## chalcopyrite CuInTe2
HSE06 results
energy of formation: -0.43 eV per atom
observed: formation enthalpy = -107.1 kJ/mol

## face-centered cubic Na
r2SCAN+rVV10 results
volume: 37.4 Å³ per atom
observed: Na (Im-3m): volume = 37.98 Å³/atom (78 K, diffraction)

## orthorhombic CaGeO3 perovskite
PBEsol results
energy of formation: -2.35 eV per atom
observed: CaGeO3 (P-1): formation enthalpy = -1280 kJ/mol (298 K, thermochemical tables)

## monoclinic Cs20Na2Cu8TiNb8MoTe40 (C2, #5)
r2SCAN+rVV10 results
net moment: 0.00 μB per atom

## monoclinic SrEr2Te4 (P2/m, #10)
r2SCAN+rVV10 results
volume: 35.6 Å³ per atom

## triclinic Cr2VBO6 (P-1, #2)
r2SCAN results
shear modulus: 116 GPa
Young's modulus: 294 GPa

## monoclinic V3Ni9Cu3Ga (P21/m, #11)
r2SCAN results
net moment: 0.00 μB per atom

## MoBO3 (R-3c)
r2SCAN results
net moment: 0.00 μB per atom

## tetragonal MnCo10Ga4Al5 (I4/m, #87)
r2SCAN results
volume: 11.5 Å³ per atom

## PtTi2O6 (P-31m)
HSE06 results
theoretical band gap: 1.74 eV

## α-MoO3 (Pnma, #62)
r2SCAN+rVV10 results
density: 5.01 g/cm³
energy above competing phases: 48 meV/atom
cohesive energy: 5.68 eV/atom
observed: density = 4.7 g/cm³ (298 K), cohesive energy = 2136 kJ/mol, or 5.535 eV per atom (orthorhombic, atomization energy at 0 K)

## rhombohedral GaCrO3 (R32, #155)
r2SCAN+U results
energy of formation: -2.25 eV per atom

## trigonal Zr8C7Sb2 (P-3m1, #164)
r2SCAN results
density: 6.57 g/cm³
energy above competing phases: 15 meV/atom
cohesive energy: 7.04 eV/atom
states at Fermi level: 0.18 per eV per atom

## monoclinic PdHf7O16(011) (Cc, #9)
r2SCAN results
surface energy: 1.70 J/m²

## triclinic K2Os2O9 (P-1, #2)
r2SCAN results
density: 4.92 g/cm³
energy above competing phases: -11 meV/atom
cohesive energy: 4.64 eV/atom

## tetragonal Th5Au2Bi (I4/mcm, #140)
r2SCAN+rVV10 results
largest atomic moment: 0.11 μB
magnetisation: 0.03 T
size of the spin polarisation at Fermi level: 5 %